Simulation summary

Formula; Space group; System; Theory; Remark; Result; measured
CaLaZnIn; -; (110) film, about 8 Å thick, with Eu for the outermost Ca; DFT-PBEsol; -; "spin polarisation near the Fermi level 33.47 %; maximum spin magnetic moment on a single atom 6.921 μB"; -
NaBiHf2O6; C2/m, monoclinic; neutral vacant O site (Va(O)) (2-fold site), periodic cell with 30 atoms; DFT-PBEsol; doubtful; theoretical widest gap in the density of states around EF 1.381 eV; -
BaLa2Se3; P-3m1, trigonal; -; DFT-PBEsol; -; average volume per atom 29 Å³ per atom; -
SrAl2S4 (strontium thioaluminate); Cccm, orthorhombic; -; PET-MAD-S 1.6 (machine-learned potential); -; average volume per atom 24 Å³ per atom; -
BiSO; I4/mmm, tetragonal; (100) facet, 3.9 Å thick film; SOGGA; -; E_vac − E_CBM 3.4 eV; -
monoclinic Ba2CoSi2O7; -; neutral interstitial H (H(i)), periodic cell with 24 atoms; DFT-PBEsol; doubtful; theoretical widest gap in the density of states around EF 0.355 eV; -
ordered Sc0.5In0.25Ga0.25N; Pmmm, orthorhombic; neutral interstitial Li (Li(i)), periodic cell with 32 atoms; DFT (r2SCAN); -; max. displacement of host atoms 0.356 Å; -
Pb4SnSe5; R-3m, rhombohedral; S substituting for Se (S(Se)) (site 2 of 3), 5% S doping; HISS+SOC; -; theoretical energy gap between occupied and unoccupied states 0.074 eV; -
ordered HgSe0.5Te0.5; I-42d, tetragonal; S substituting for Te (S(Te)), site fraction 1/8; MACE-MPA-0 (machine-learned potential); -; ΔE_sub 0.2 eV; -
K2PtCl6-type rubidium hexachlorotitanate; -; -; vdW-DF; -; formation energy -2.2 eV per atom; formation enthalpy -1767 kJ/mol
Sc3Zr; P4/mmm, tetragonal; -; hybrid DFT (HSE06); -; "near-Fermi-level density of states (DOS, window half-width ≈ 0.2 eV) 1.081 states/eV per atom; ⟨vF⟩ 2.844 10⁵ m/s"; -
FeNi2; P-62m, hexagonal; -; HSE12; doubtful: the cells may be in different spin or electronic states, so their differences needn't come from the stated change; magnetic moment 1.6 μ_B/atom; FeNi2 (alloy, Fm-3m): saturation moment per atom 1.444 μB (2 K, SQUID)
La2ScGe2; P4/mbm, tetragonal; -; DFT-PBEsol; -; formation energy -0.8 eV per atom; -
Sr8In2P; P-1, triclinic; neutral vacant Sr site (Va(Sr)) (8-fold site), 33-atom cell, chemical potentials of the pure elements; DFT-PBEsol; -; formation enthalpy 1.1 eV; -
Cr2TiNbN4; P1; S substituting for N (site 5 of 8), 1 in 16; hybrid DFT (HSE06); -; "near-Fermi-level density of states (DOS, window half-width ≈ 0.4 eV) 0.234 states/eV per atom; total magnetization of the cell 0.007 μB; maximum spin magnetic moment on a single atom 2.522 μB"; -
MgRuGa; Amm2, orthorhombic; -; DFT-PBEsol; -; lowest zone-centre optic mode frequency (negative when imaginary) 82.58 1/cm; -